Computed values

DFT (PBEsol) gives the F_O defect (site 2 of 6) in CuO2Zn (No. 156) (1 of 18 replaced) a D(E) averaged from about 0.4 eV below to about 0.4 eV above E_F of 0.618 states/eV per atom. HSE06@PBE gives WMoSeTe3 (P3m1) a calculated E_g of 1.1 eV. hybrid DFT (HSE06) predicts that matlockite ClFPb has a calculated E_g of 4.5 eV. When ClFPb (P4/nmm) is measured, the optical gap is 4.59 eV (single crystal, transmission edge). DFT (PBE) gives α-calcium a D(E) averaged from about 0.2 eV below to about 0.2 eV above E_F of 1.309 states/eV per atom and a mean magnitude of the group velocity on the Fermi surface of 3.905 10⁵ m/s. DFT (PBEsol) gives the (11-20) surface of MgZnSe2 (P3m1) (8.2 Å film) an EA of 3.7 eV. SevenNet-0 (machine-learned potential) gives the Pb_Li defect (next to 2 Br and 4 Cl) in ordered LiCl0.5Br0.5 (No. 123) (1 of 16 replaced) (remark: doubtful: it relaxed to a cell whose proportions differ from the given one's by over 8%) a substitution energy of 2.3 eV. DFT (r2SCAN) gives the neutral Ge_Si defect (site 7 of 7) in ordered Si0.875Ge0.125 (No. 8) (Si-rich case, periodic cell with 32 atoms) an E_f of -0.2 eV. Stillinger-Weber (force field) gives ordered Hg0.5Zn0.5Se0.5Te0.5 (No. 160) a C44 of 20.03 GPa. rev-vdW-DF2 predicts that an atomically thin sheet of ordered In0.5Ga0.5Se has an EA of 4.6 eV. DFT (r2SCAN) predicts that the Ag_Cu defect in Cu2Sc (No. 139) (1 of 18 replaced) has a D(E) averaged from about 0.4 eV below to about 0.4 eV above E_F of 0.366 states/eV per atom. PBE0@PBE gives the (111) surface of diamond (carbon) (6.2 Å thick hydrogen-passivated film) an ionization potential (IP) of 4.8 eV. HSE06@PBE predicts that A-type lanthanum oxide has a calculated widest DOS gap near the Fermi level E_F of 5.621 eV and a calculated HOMO-LUMO gap of 5.621 eV. Experiment gives it a band gap of 5.4 eV. PBE+D3(BJ) gives the As_Se defect (site 4 of 5) in Hf3SSe5 (No. 156) (dopant: As, 5%) (remark: doubtful) a total magnetic moment per cell of 0.331 Bohr magnetons and a highest spin magnetic moment among all atomic sites of 0.042 Bohr magnetons. DFT (PBEsol) predicts that the Bi_Ge defect (site 2 of 2) in 4H-germanium carbide (No. 186) (-2% biaxial strain in the (0001) plane, 1/16 doping) has a calculated widest DOS gap near the Fermi level E_F of 0.957 eV and a calculated HOMO-LUMO gap of 0.000 eV. PET-OMAD-S (machine-learned potential) predicts that the (11-20) surface of CTiW (No. 156) (6.0 Å thin film) has a specific surface energy of 3.6 J/m2. rev-vdW-DF2 gives the neutral V_Fe defect (next to 10 Fe and 4 Pt) in Fe6NiPt (No. 123) (32-site supercell) a D(E) averaged from about 0.4 eV below to about 0.4 eV above E_F of 1.036 states/eV per atom, a DOS spin polarization near E_F of -57.66 %, a total magnetic moment per cell of 67.09 Bohr magnetons and a highest spin magnetic moment among all atomic sites of 2.828 Bohr magnetons.